Simulation summary

## HfPd2Cu in Pmmn, (100) surface, 9.1 Å film
PET-OMAD-S (machine-learned potential) results
surface energy: 1.69 J/m²

## (100)-oriented tetragonal CdHg4Se4Te surface in I-4m2, 8.8-Å-thick slab
r2SCAN results
surface energy: 0.19 J/m²

## cubic Ta3Ru in Fm-3m, Ag replacing Ru (Ag_{Ru}), 1/8 substitution
PBEsol results
density of states within about 0.4 eV of the Fermi level: 0.647 states/eV per atom

## rhombohedral ZrTeHI in R3m, two-dimensional (2D) nanosheet, number of layers: 1
r2SCAN-L results
hole mass (harmonic mean over directions): 0.709 m_e

## cubic HfPdCuIn in F-43m, Au replacing Pd (Au_{Pd}), 1/8 substitution
PBEsol results
density of states within about 0.4 eV of the Fermi level: 0.359 states/eV per atom

## monoclinic ZrTiSe4 in P2/m, Sb replacing Ti (Sb_{Ti}), 1/4 substitution
PET-OMAD-S (machine-learned potential) results
remark: doubtful: it includes the strain energy of another functional's geometry
substitution energy: 3.02 eV

## (010)-oriented orthorhombic Ta3W2C5 surface in Immm, 8.8-Å-thick slab
HSE06 results
remark: doubtful
work function: 3.82 eV

## triclinic InSe3 in P1, Bi replacing Se (Bi_{Se}) (site 6 of 6), 2.78% Bi substitution
HLE16 results
net spin moment of the cell: 0.999 μB
largest spin moment on one atom: 0.511 μB

## orthorhombic Ba2WO5 in Pnma, vanadium replacing W, 1/4 substitution
M05-2X results
calculated gap between filled and empty levels: 4.391 eV
net spin moment of the cell: 1 μB
largest spin moment on one atom: 0.324 μB

## Pt2NiCu5 in Pbam, neutral Cu vacancy (site 2 of 3), 32-atom cell
SOGGA results
density of states within about 0.4 eV of the Fermi level: 0.885 states/eV per atom

## tetragonal MnCoPd3Ni3 in P4mm, Ti replacing Mn (Ti_{Mn}), 1/4 substitution
PBEsol results
lattice constant a: 3.702 Å
lattice constant c: 7.250 Å
mean distance from the doped site to its 12 nearest neighbours: 2.581 Å
change in volume per atom: 0.214 %

## rhombohedral Co2PdNi5 in R3m
PBEsol results
magnetic moment: 0.85 μB per atom

## monoclinic HfSnS3Te in Cm, neutral vacant Hf site (Va_{Hf}) (5-fold site), 24-atom simulation cell
HISS results
density of states within about 0.4 eV of the Fermi level: 0.024 states/eV per atom

## tetragonal Hf5Zn in P4/mmm, neutral vacant Hf site (Va_{Hf}) (site 2 of 3), 24-atom simulation cell
r2SCAN+D3(BJ)-ATM results
density of states within about 0.4 eV of the Fermi level: 1.029 states/eV per atom

## tetragonal Mg5Zn3O8 in I4/mmm, Cu replacing Mg (Cu_{Mg}) (site 2 of 2), 1/10 substitution
r2SCAN results
calculated widest gap near the Fermi level: 0.913 eV
calculated gap between filled and empty levels: 0.745 eV

## MgHgSe2 in Cm
MACE-MPA-0 (machine-learned potential) results
volume: 29.1 Å³ per atom

## Ni4AlGe in Pmc21, In substituting for Al, 1 in 4
r2SCAN+SOC results
density of states within about 0.4 eV of the Fermi level: 0.529 states/eV per atom

## YRuIn5 in P4/mmm, neutral Y vacancy, 28-atom cell, from the pure elements
PBEsol results
formation energy: 2.85 eV

## Hf2TiSe6, neutral vacant Ti site (Va_{Ti}) in a sheet, 36-atom simulation cell
r2SCAN results
height between the outermost atoms: 3.155 Å
mean outward shift of the defect site's first shell of neighbours: 0.142 Å
largest shift of a host atom: 0.154 Å

## HfSTe, Br substituting for S in a sheet, 25% Br
PBEsol results
density of states within about 0.4 eV of the Fermi level: 0.333 states/eV per atom

## (101)-oriented tetragonal Ti3Sb surface in I4/mcm, 9.3-Å-thick slab
LDA results
work function: 3.46 eV

## Zr2Nb, (100) film, about 8 Å thick, with Mo for the outermost Nb
PBEsol results
calculated band gap: 0.00 eV

## α-Ga2O3 in R-3c
PBEsol results
volume: 9.7 Å³ per atom
expt.: Ga2O3 (C2/m): volume 10.44 Å³/atom (273 K, diffraction)

## rhombohedral Hf2CoNiSi2 in R3m
r2SCAN results
density of states within about 0.4 eV of the Fermi level: 0.762 states/eV per atom
spin polarisation near the Fermi level: -33.68 %
largest spin moment on one atom: 0.653 μB

## WMoSe2Te2, neutral vacant Te site (Va_{Te}) in a sheet, 36-atom simulation cell
HSE06 results
calculated widest gap near the Fermi level: 1.434 eV
calculated gap between filled and empty levels: 1.434 eV

## tetragonal Al4AsSb3 in I-42m
OFR2 results
hole mass (harmonic mean over directions): 0.211 m_e

## monoclinic Fe6Ga2Al in C2/m, neutral Al-on-Ga antisite defect (Al_{Ga}), 27-atom simulation cell
r2SCAN+rVV10 results
density of states within about 0.4 eV of the Fermi level: 0.395 states/eV per atom
spin polarisation near the Fermi level: -31.55 %
net spin moment of the cell: 45.42 μB
largest spin moment on one atom: 2.727 μB

## (101)-oriented tetragonal Y5RhPd4 surface in P4/mmm, 6.8-Å-thick slab
PET-OMAD-S (machine-learned potential) results
surface energy: 1.35 J/m²

## orthorhombic Fe3B4 in Immm, Ga replacing B (Ga_{B}) (9-fold site), 1/20 substitution
r2SCAN results
density of states within about 0.4 eV of the Fermi level: 0.439 states/eV per atom
spin polarisation near the Fermi level: -31.80 %
net spin moment of the cell: 27.42 μB
largest spin moment on one atom: 2.226 μB

## V12Al3Ge in Pmmm, neutral V vacancy (site 3 of 5), 32-atom cell
r2SCAN results
density of states within about 0.4 eV of the Fermi level: 1.225 states/eV per atom

## SrPdSb, (11-20) film, about 9 Å thick (on the ordered crystal's own axes)
PBEsol results
density of states within about 0.2 eV of the Fermi level: 0.707 states/eV per atom

## tetragonal ScZr4Cu in P4/mmm
r2SCAN results
volume: 21.5 Å³ per atom